Computed values

DFT (PBE) run on Li₅PS₄Cl₂ (space group Amm2), uniaxial strain ∥ [010]: +1.5% finished: hole mass (harmonic mean over directions) = 1.665 m_e, energy relative to the unstrained cell = 0.523 meV/atom, uniaxial stress, positive in tension = 0.597 GPa
DFT (PBEsol) run on Hf₂TiSnO₈ (space group Immm), uniaxial strain ∥ [010]: -0.75% finished: longest distance from Hf to its first shell of neighbours = 2.081 Å, mean transverse strain = 0.128 %
DFT (PBEsol) run on YLiSi (space group P6̄2m), under biaxial strain of -3.6% in the (0001) plane (remark: doubtful) finished: density of states within about 0.2 eV of the Fermi level = 0.117 states/eV per atom
revPBE run on ZrHfN₂ (space group P6̄m2), constrained to the ZrTiN₂ lattice finished: computed band gap = 0.0 eV
DFT (PBE) run on NbWMo (space group P3m1) finished: density of states within about 0.2 eV of the Fermi level = 0.489 states/eV per atom, mean Fermi velocity = 7.798 10⁵ m/s
r2SCAN meta-GGA run on In6P3As2Sb (space group P1) finished: formation energy = -0.3 eV per atom
revPBE run on Li2MgPb (space group Fm-3m) (remark: without LO-TO splitting) finished: highest zone-center phonon = 294 cm⁻¹
SevenNet-0 (machine-learned potential) run on CePd₂Si₂ (space group I4/mmm) finished: formation energy = -0.9 eV per atom
r2SCAN meta-GGA run on Ag2H (space group P-3m1) (remark: without LO-TO splitting) finished: highest zone-center phonon = 305 cm⁻¹
DFT (PBE) run on Cs₂RbF₃ (space group I4/mmm), under biaxial strain of -1.2% in the (110) plane finished: static dielectric constant = 10
SevenNet-0 (machine-learned potential) run on Hf₂V (space group P3̄m1), under biaxial strain of +2% in the (0001) plane (remark: doubtful: it relaxed to a cell whose proportions differ from the given one's by over 8%) finished: energy relative to the unstrained cell = 7.683 meV/atom, mean in-plane stress, positive in tension = 2.946 GPa
DFT (PBE) run on PbSrTi₂O₆ (space group Amm2) finished: density = 5.916 g/cm³, mean distance to the nearest neighbour = 1.990 Å, lattice constant a = 3.820 Å, lattice constant b = 7.651 Å, lattice constant c = 9.346 Å, mean distance from the Pb site to its 12 nearest neighbours = 2.951 Å
HSE06@PBE run on KMgP (space group P4/nmm) finished: computed smallest direct gap = 2.632 eV
DFT (PBEsol) run on AlBN₂ (space group R3m), under biaxial strain of -2% in the (0001) plane finished: electron effective mass = 0.42 electron masses
optB88-vdW run on PtTe2 (space group P-3m1) finished: computed band gap = 0.0 eV; vs measured: PtTe2 (1T monolayer, P-3m1): band gap = 0.51 eV (monolayer, film, scanning tunneling spectroscopy)
r2SCAN meta-GGA run on HgZn₄Te₅ (space group I4̄) finished: hole mass (harmonic mean over directions) = 0.193 m_e